DFT results

Pb6S3SeTe2 (C2/m) by r2SCAN (remark: doubtful) => hole mass (harmonic mean over directions) 0.149 m_e
Mo2SSe2Te (P3m1), -2.25% uniaxial strain along [0001] by PBE+D3(BJ) => mean transverse strain 0.171 %
Ni5FeO6 (C2/m), +2% biaxial strain in the (001) plane by PBE (remark: not the ground state) => lattice constant a 15.89 Å, lattice constant b 3.057 Å, lattice constant c 5.104 Å, density 6.333 g/cm³, mean distance to the nearest neighbour 2.104 Å, shortest distance from Fe to its first shell of neighbours 2.081 Å
NiClI, sheet, -0.5% biaxial strain in its plane by PBEsol (remark: doubtful) => work function 5.83 eV
Sn4Pt3PdTi4 (P-43m), +4.5% shear strain between [110] and [001] by BLYP => calculated band gap 0.62 eV
Al2NCl, sheet, +0.75% biaxial strain in its plane by PBE => electron affinity 2.88 eV
Ni2MgO3 (P-3m1), -1% biaxial strain in the (0001) plane by rigid-ion Morse (force field) => lowest optical phonon at the zone centre (negative if imaginary) 152.9 cm⁻¹
SnZrBa2O6 (P4/mmm), -3% uniaxial strain along [001], other dimensions held by PET-OMat-S (machine-learned potential) => energy relative to the unstrained cell 12.66 meV/atom, uniaxial stress, positive in tension -9.524 GPa
PbZrO3 (lead(II) zirconate) (Amm2) by LDA => energy relative to the Pm-3m structure -32.43 meV/atom
GaIn3P4 (R3m), -2.4% biaxial strain in the (0001) plane by GFN1-xTB (tight binding) => energy relative to the unstrained cell 11.86 meV/atom, mean in-plane stress, positive in tension -3.190 GPa
Ni3Co3Fe2 (P-4m2), -1% biaxial strain in the (001) plane by LDA => volume 10.1 Å³ per atom
antifluorite sodium monosulfide (Fm-3m), +1.6% biaxial strain in the (001) plane by PET-OMat-S (machine-learned potential) => energy relative to the unstrained cell 2.163 meV/atom, mean in-plane stress, positive in tension 0.886 GPa
Mo9PtTiCu (P4mm) by PBE => density of states within about 0.4 eV of the Fermi level 0.827 states/eV per atom
NiPtCo2Fe2 (P4/mmm) by TPSS (remark: doubtful: it includes the strain energy of another functional's geometry) => formation energy -0.02 eV per atom
open-framework elemental silicon (Si24) (Cmcm), -1.2% uniaxial strain along [010] by PBEsol => mean electron effective mass 0.31 electron masses [expt.: unstrained Si (phase not stated): electron mass 0.19 m_e (light electrons (smaller of two masses))]
Bi (elemental bismuth) (Fmmm) by LDA => volume 32.3 Å³ per atom [expt.: Bi (R-3m): volume 34.99 Å³/atom (4 K, diffraction)]
WMoTe4, sheet by HSE06@PBE => electron affinity 3.34 eV
Zr2Pb3O7 (I4/mmm), at 6 GPa by HSE06 => calculated smallest direct gap 3.026 eV
NbTaY2O8 (P2), -3% uniaxial strain along [010] by PBE => calculated band gap 3.55 eV
cubic perovskite caesium lead triiodide by HSE06@PBE => calculated smallest direct gap 1.863 eV
Pb3Si5 (Pmm2), -0.5% uniaxial strain along [100] by r2SCAN => density of states within about 0.2 eV of the Fermi level 0.214 states/eV per atom, energy relative to the unstrained cell 0.194 meV/atom, uniaxial stress, positive in tension -0.330 GPa
GaCoCu2 (Fm-3m) by PBEsol => lattice constant a 5.707 Å, density 9.138 g/cm³, mean distance to the nearest neighbour 2.471 Å
MgHg3S2Se2 (P3m1) by LDA => formation energy -0.47 eV per atom
HgBi2 (Fmmm) by PBE => volume 32.3 Å³ per atom